First-principles data

formula  symmetry  system  method  remark  result  lab value
Be₅NbO₆  No. 12  -  PBEsol  doubtful: a missing or small moment may come from starting with too little spin, or none  N(E) within ~0.4 eV of E_F 0.354 states/eV per atom  -
Sn₂SiGeSe₆  No. 146  -  PBEsol  -  calculated band-gap energy 0.00 eV  -
CuScCl4  I-4  -  DD-r²SCANH  -  calculated band-gap energy 5.47 eV  -
Au₂Al₂SSe₃  No. 5  -  PBEsol  -  Θ_D (elastic) 170.5 K  -
Sr₂ZnGa₃Al₄  No. 115  -  PBEsol  -  volume per atom 20.5 Å3/atom  -
Sn₃MgSe₂Te₂  No. 160  in the unit cell of Pb₃MgSe₂Te₂  PBEsol  -  mean nearest-neighbour distance 2.981 Å; mean bond length between the Sn site and its 6 nearest neighbours 3.113 Å  -
CaBiO₂Cl  No. 63  -  PBEsol  -  frequency of the lowest Γ-point optical mode (negative values denote imaginary frequencies) 60.18 cm⁻¹; average high-frequency dielectric constant 4.463; mean long-wavelength refractive index 2.113  -
WSn₂SSe₅  No. 156  -  r²SCAN+rVV10  -  heat of formation -0.36 eV/atom  -
BaCaAg2AsP  C2/m  -  optB88-vdW  doubtful: it includes the strain energy of another functional's geometry  mixing enthalpy with respect to P-3m1 BaCaAg₂As₂ and P-3m1 BaCaAg₂P₂ 1.943 meV atom⁻¹  -
TaNi₅  No. 189  -4.5% [0001] uniaxial strain  EAM (force field)  -  frequency of the lowest Γ-point optical mode (negative values denote imaginary frequencies) 148.8 cm⁻¹  -
SbAs₃O₄F₄  No. 1  -  HSE06+D3(BJ)  -  volume per atom 17.0 Å3/atom  -
Sc₂HfGa  No. 123  -  HSE06  -  incompressibility 83 GPa  -
AlGeS₂  No. 166  in the unit cell of AlSnS₂  SCAN  -  mean Fermi velocity ⟨v_F⟩ 4.900 10⁵ m/s  -
YScSbAsO₈  No. 119  -  HISS  -  incompressibility 158 GPa  -
CsNaPdH₂  No. 107  biaxial ε_∥ = +1.5%, (001) plane  r²SCAN+D3(BJ)-ATM  -  calculated direct band gap 1.184 eV  -
Be4ZrTi  Immm  -0.5% biaxial strain in the (001) plane  HISS  -  volume per atom 12.2 Å3/atom  -
Ag₃CuIn₂  No. 6  -  vdW-DF3-opt1  -  N(E) within ~0.2 eV of E_F 0.266 states/eV per atom  -
Zr2Br5Cl  Amm2  -  r²SCAN+D3(BJ)  -  heat of formation -1.85 eV/atom  -
RhAl₃S₆  No. 148  -  PET-OMat-S (machine-learned potential)  -  heat of formation -0.86 eV/atom  -
Mn₂Fe₃  No. 69  at 12 GPa  AM05  -  N(E) within ~0.2 eV of E_F 1.329 states/eV per atom; spin polarization P close to the Fermi level 41.08 %; maximum spin magnetic moment on a single atom 2.114 Bohr magnetons  -
TiMo₅CuAg  No. 25  -  PET-MAD-S 1.6 (machine-learned potential)  without LO-TO splitting  highest-frequency Γ mode without LO–TO splitting 304 cm⁻¹  -
ZnCdN₁₂  No. 1  -  MGGAC  -  calculated band-gap energy 3.73 eV  -
LaYMgAl  Imm2  -  PBEsol  -  calculated band-gap energy 0.00 eV  -
ScIn₂Ga₂N₅  No. 160  -  PBEsol  -  CBM effective mass 0.14 m0  -
SrPtSb  No. 187  -  LDA  -  volume per atom 25.3 Å3/atom  -
Sc₃As₂S  No. 164  biaxial ε_∥ = +1.2%, (0001) plane  HSE06  -  calculated band-gap energy 0.00 eV  -
In₃GaS₄  No. 6  -  PBEsol  -  longitudinal wave velocity of the polycrystalline aggregate 3.540 km/s; S-wave velocity of the polycrystalline material 2.092 km/s; Θ_D (elastic) 245.4 K  -
monoclinic Nb6C5  C2/m  -  r²SCAN  -  volume per atom 12.2 Å3/atom  volume = 12.00 Å³/atom (diffraction)
SrPdCl₆  No. 148  -  GLLB-SC  -  calculated direct band gap 2.543 eV  -
InSeS  No. 14  -  PET-OMat-S (machine-learned potential)  -  heat of formation -0.38 eV/atom  -
WZr₂TiN₂  No. 38  -  r²SCAN  -  volume per atom 14.1 Å3/atom  -
B19 TiPt  Pmma  -  LDA  -  volume per atom 14.8 Å3/atom  TiPt (Pm-3m): volume = 16.26 Å³/atom (diffraction)